First-principles data

When Li8Ga (I4/mmm) is calculated with PET-OMat-S (machine-learned potential) (remark: doubtful: it relaxed to a cell whose proportions differ from the given one's by over 8%; without LO-TO splitting), the highest phonon wavenumber at q = 0 (without LO–TO splitting) is 352 1/cm.
We ran GGA-PBEsol on SrGaSiH (P3m1) (-2.4% biaxial strain in the (10-10) plane) and found that its ΔE vs. the undeformed cell is 8.696 meV/atom and its mean in-plane stress (negative in compression) is -3.036 GPa.
We ran MS1 on TaC2 (P6/mmm) and found that its density of electronic states g(E) within roughly 0.2 eV on either side of the Fermi level is 0.423 states/eV per atom and its avg. Fermi velocity v_F is 8.160 10⁵ m/s.
When a two-dimensional structure of Bi2O2ClBr (+1% biaxial strain in its plane) is calculated with GGA-PBEsol, the wavenumber of the lowest-lying optical phonon at the Brillouin zone centre (negative if imaginary) is 61.66 1/cm.
When AuCl3 (P21/c) (+1.5% biaxial strain in the (001) plane) is calculated with HSE06+D3(BJ), the calculated band gap is 2.37 eV.
We ran HSE on B1 TlCl (+2% biaxial strain in the (110) plane, other dimensions held) (remark: without LO-TO splitting) and found that its highest phonon wavenumber at q = 0 (without LO–TO splitting) is 53 1/cm. In the lab, unstrained TlCl (Pm-3m) shows a zone-centre TO phonon of 63 cm⁻¹ (infrared reflectivity oscillator fit).
We ran MS2 on BaZn2O3 (Immm) (remark: doubtful: it includes the strain energy of another functional's geometry) and found that its ΔH_f is -1.91 eV atom⁻¹.
When C18H12BrN3O3 (P-1) is calculated with HSE06+D3, the V/N is 10.4 Å^3/atom.
When WAs (Cmcm) (-1.5% biaxial strain in the (001) plane) is calculated with GGA-PBEsol, the density of electronic states g(E) within roughly 0.4 eV on either side of the Fermi level is 0.584 states/eV per atom, the ΔE vs. the undeformed cell is 6.760 meV/atom and the mean in-plane stress (negative in compression) is -4.365 GPa.
When Sr6SnO8 (Fm-3m) is calculated with SevenNet-0 (machine-learned potential), the G_H is 48.75 GPa, the polycrystalline Young's modulus (Hill) is 122.9 GPa, the elastic stiffness constant C11 is 153.8 GPa, the elastic stiffness constant C12 is 51.21 GPa, the elastic stiffness constant C44 is 47.12 GPa and the Poisson's ratio ν_H in the Hill approximation is 0.260.
We ran GGA-PBEsol on La3AgO6 (P2/m) and found that its V/N is 15.1 Å^3/atom.
When Cd3Zn2Se5 (Imm2) is calculated with r²SCAN, the calculated direct gap E_g,dir is 1.212 eV. In the lab, Cd0.6Zn0.4Se (alloy, hexagonal wurtzite, P63mc) shows a band gap of 2.2 eV (film, 300 K, optical transmission).
When Ba3CdO4 (Amm2) (on the lattice of Ba3PbO4) is calculated with HSE, the mean NN distance is 2.489 Å and the Cd-site bond length averaged over the 2 nearest neighbours is 2.154 Å.
We ran PET-OMat-S (machine-learned potential) on HgZnTe2 (P63mc) and found that its wavenumber of the lowest-lying optical phonon at the Brillouin zone centre (negative if imaginary) is 19.46 1/cm.
We ran MACE-MPA-0 (machine-learned potential) on BaCuZn2 (R3m) and found that its Debye temperature from elastic constants is 206.6 K.
We ran optB86b-vdW on Sn7Ge5 (Cm) (remark: doubtful: it includes the strain energy of another functional's geometry) and found that its ΔH_f is 0.09 eV atom⁻¹.